{"compound": "tetragonal LaLuGa2S6", "space_group": "P4/mmm", "method": "GGA-PBEsol", "ρ [g/cc]": 5.288, "mean nearest-neighbour distance [Å]": 2.511, "a-axis lattice constant [Å]": 4.670, "cell parameter along the c axis [Å]": 9.298, "avg. NN distance at the Lu site (12 neighbors) [Å]": 3.196}
{"compound": "2H-SiC", "space_group": "P63mc", "observed": "SiC (3-layer polytype, F-43m): highest zone-centre phonon 795 cm⁻¹ (Raman)", "method": "r²SCAN", "remark": "without LO-TO splitting", "ω_max(Γ) [cm^-1]": 847}
{"compound": "monoclinic Cu2InGaO4", "space_group": "P2/m", "system": "ε_[100] = -1%, uniaxial", "method": "revPBE+D3(BJ)", "elastic strain energy [meV per atom]": 0.625, "σ (uniaxial, tension positive) [GPa]": -1.598}
{"compound": "K4Cl3Br", "space_group": "Pmmm", "system": "+2.4% biaxial strain in the (010) plane, other dimensions held", "method": "LDA", "theoretical lowest direct bandgap [eV]": 4.299}
{"compound": "rhombohedral LiCoMn3O8", "space_group": "R-3m", "method": "PBE+U", "V/N [Å³/atom]": 11.2}
{"compound": "Bi2S3", "system": "sheet, -1% biaxial strain in its plane", "method": "GGA-PBEsol", "remark": "without LO-TO splitting", "ω_max(Γ) [cm^-1]": 290}
{"compound": "Mn4GaAlB4", "space_group": "C2/m", "method": "r²SCAN", "total magnetic moment per atom [μB/atom]": 0.91}
{"compound": "Sr2PdAu3Ge4", "space_group": "Ibam", "system": "Ibam order with 25% unlike pairs", "method": "optB88-vdW", "electronic density of states near the Fermi level (within about 0.4 eV) [states/eV per atom]": 0.399}
{"compound": "monoclinic Mg2SnGeN4", "space_group": "Pc", "method": "PET-MAD-S 1.6+D3(BJ) (machine-learned potential)", "Voigt–Reuss–Hill shear modulus [GPa]": 77.08, "polycrystalline Young's modulus (Hill) [GPa]": 195.8, "isotropic Poisson ratio (VRH)": 0.270, "polycrystalline longitudinal elastic wave velocity v_l [km s⁻¹]": 7.120, "transverse acoustic velocity v_T in polycrystalline form [km s⁻¹]": 3.996, "θ_D^el [K]": 567.1}
{"compound": "cubic NiHgF3", "space_group": "Pm-3m", "system": "spins antiparallel between neighbouring (001) planes", "method": "BLYP+U", "electronic density of states near the Fermi level (within about 0.4 eV) [states/eV per atom]": 0.343, "max. atomic spin moment m_s [μB]": 1.878}
{"compound": "rhombohedral CuTlF4", "space_group": "R-3m", "method": "GGA-PBEsol", "ρ [g/cc]": 7.365, "mean nearest-neighbour distance [Å]": 2.093, "a-axis lattice constant [Å]": 4.022, "cell parameter along the c axis [Å]": 16.60, "avg. NN distance at the Tl site (8 neighbors) [Å]": 2.376}
{"compound": "tetragonal Zn3SeTe2", "space_group": "I-4m2", "method": "Stillinger-Weber (force field)", "V/N [Å³/atom]": 26.5}
{"compound": "HfSiC2", "space_group": "R3m", "system": "-2% biaxial strain in the (0001) plane", "method": "GGA-PBEsol", "strain perpendicular to the (0001) plane [%]": 1.060}
{"compound": "Mn3O4", "space_group": "Fd-3m", "system": "at 8 GPa", "observed": "Mn3O4 (hausmannite (alpha), I41/amd) at ambient pressure: density 4.84 g/cm³", "method": "GGA-PBEsol", "a-axis lattice constant [Å]": 8.079, "ρ [g/cc]": 5.765, "mean nearest-neighbour distance [Å]": 1.920, "average Mn-site bond length (first coordination sphere) [Å]": 1.925}
{"compound": "rhombohedral Hf3Sn3N8", "space_group": "R-3m", "system": "biaxial ε_∥ = -2%, (11-20) plane", "method": "GGA-PBEsol", "remark": "doubtful: the gap is so narrow that the bands may be inverted", "conduction-band effective mass [m₀]": 0.14}
{"compound": "cubic PbSrCrBiSe6", "space_group": "F-43m", "method": "WC", "total magnetic moment per atom [μB/atom]": 0.27}
{"compound": "In3PSb2", "space_group": "I4/mmm", "system": "at 1 GPa", "method": "GGA-PBE", "theoretical VBM–CBM gap [eV]": 0.00}
{"compound": "hexagonal BAs (boron arsenide)", "space_group": "P63/mmc", "system": "biaxial ε_∥ = -1%, (0001) plane", "method": "r2SCAN+rVV10", "elastic strain energy [meV per atom]": 5.555, "mean in-plane stress (negative in compression) [GPa]": -4.873}
{"compound": "tetragonal ordered Pt3Ga0.5Al0.5", "space_group": "P4/mmm", "system": "under 1.5 GPa", "method": "GGA-PBEsol", "a-axis lattice constant [Å]": 3.874, "cell parameter along the c axis [Å]": 7.745, "ρ [g/cc]": 18.10, "mean nearest-neighbour distance [Å]": 2.727, "avg. NN distance at the Pt site (12 neighbors) [Å]": 2.739}
{"compound": "LaBiAl2O6", "space_group": "P4/mmm", "method": "r2SCAN+D3(BJ)-ATM", "minimum optical phonon frequency ω_min at the Γ point (imaginary modes negative) [cm^-1]": -128.2}
{"compound": "orthorhombic TlAl", "space_group": "Cmmm", "method": "PET-OMAD-S (machine-learned potential)", "E_f [eV/atom]": 0.30}
{"compound": "InGaAl2As2Sb2", "space_group": "Pm", "system": "-1.2% biaxial strain in the (001) plane", "method": "r²SCAN", "elastic strain energy [meV per atom]": 3.107, "mean in-plane stress (negative in compression) [GPa]": -1.514}
{"compound": "rhombohedral GeSi6", "space_group": "R3m", "system": "shear strain of +4.5% between the [11-20] and [1-100] directions", "method": "GGA-PBE", "elastic strain energy [meV per atom]": 8.475, "τ_shear [GPa]": 2.892}
{"compound": "trigonal ordered AlSe0.75S0.25", "space_group": "P3m1", "system": "ε_[11-20] = +0.5%, uniaxial", "method": "PET-OMAD-S+D3(BJ) (machine-learned potential)", "elastic strain energy [meV per atom]": 0.072, "σ (uniaxial, tension positive) [GPa]": 0.325}
{"compound": "Pt4GeSi", "space_group": "P-6", "method": "GGA-PBE", "remark": "doubtful: it includes the strain energy of another functional's geometry", "E_f [eV/atom]": -0.47}
{"compound": "trigonal Mg2ZnO3", "space_group": "P-3m1", "system": "ε_[0001] = +1%, uniaxial", "method": "GGA-PBE", "minimum optical phonon frequency ω_min at the Γ point (imaginary modes negative) [cm^-1]": 126.0}
{"compound": "L12 MnPt3", "space_group": "Pm-3m", "observed": "saturation moment per atom 1.01 μB", "method": "GGA-PBEsol", "total magnetic moment per atom [μB/atom]": 1.06}
{"compound": "trigonal MnFe2Co", "space_group": "P3m1", "method": "MEAM (force field)", "V/N [Å³/atom]": 11.7}
{"compound": "tetragonal ordered Sn0.5Si0.5O2", "space_group": "P-421m", "system": "biaxial ε_∥ = +1.5%, (001) plane", "method": "HSE06@PBE", "theoretical VBM–CBM gap [eV]": 3.48}
{"compound": "monoclinic TiMoIr3Co3", "space_group": "Pm", "method": "optB88-vdW", "remark": "doubtful: it includes the strain energy of another functional's geometry", "E_f [eV/atom]": -0.39}
{"compound": "trigonal Nb6WC2N5", "space_group": "P3m1", "method": "PET-OMAD-S (machine-learned potential)", "V/N [Å³/atom]": 10.8}
{"compound": "AlInGa4As6", "space_group": "Cm", "method": "GGA-PBEsol", "smallest first-neighbour distance of aluminum [Å]": 2.449, "longest Al–neighbour distance in the first coordination sphere [Å]": 2.482}